Computed values

Cr2Te2O9 (Fdd2) | PBE+U | volume: 13.7 Å³ per atom
Sn (P63/mmc) | PBE+D3 | volume: 36.1 Å³ per atom [lab value: Sn (I41/amd): volume 27.06 Å³/atom (298 K, diffraction)]
MgZnO2 (Pmn21), -1.6% uniaxial strain along [001] | r²SCAN+rVV10 | computed band gap: 2.21 eV [lab value: MgZnO2 (alloy, P63mc): band gap 4.5 eV (film)]
Cr2CuAgO4 (C2/m), +4.5% shear strain between [100] and [010] | SevenNet-l3i5+D3(BJ) (machine-learned potential) | energy relative to the unstrained cell: 1.391 meV/atom | shear stress: 0.855 GPa
PbMgO2 (Amm2) | r²SCAN (remark: doubtful: it includes the strain energy of another functional's geometry) | formation energy: -1.78 eV per atom
ScGa3O6 (Cm), -3.6% biaxial strain in the (001) plane, other dimensions held | MACE-MPA-0 (machine-learned potential) | energy relative to the unstrained cell: 34.63 meV/atom | mean in-plane stress, positive in tension: -14.26 GPa
NbTa2Se2Te4 (Cm) | PBE+D3(BJ) | shortest distance from Nb to its first shell of neighbours: 2.555 Å | longest distance from Nb to its first shell of neighbours: 3.168 Å
SnHfSSe3 (P3m1), +1.5% biaxial strain in the (0001) plane | HSE06@PBE | computed band gap: 1.22 eV
Pb7S4Se3 (R-3m), R-3m order with 43% unlike pairs | LDA | formation energy: -0.66 eV per atom
AlLiS2 (P3m1) | PBEsol | elastic constant C33: 57.96 GPa | elastic constant C44: 11.89 GPa | Poisson's ratio (Hill average): 0.319 | longitudinal speed of sound in a polycrystal: 5.665 km/s | transverse speed of sound in a polycrystal: 2.919 km/s | elastic Debye temperature: 361.6 K
ordered Ga0.5Al0.5As (P3m1) | PBE (remark: doubtful) | static dielectric constant: 14.0
WHfSe2Te2, atomically thin sheet | PBEsol | density of states within about 0.2 eV of the Fermi level: 0.568 states/eV per atom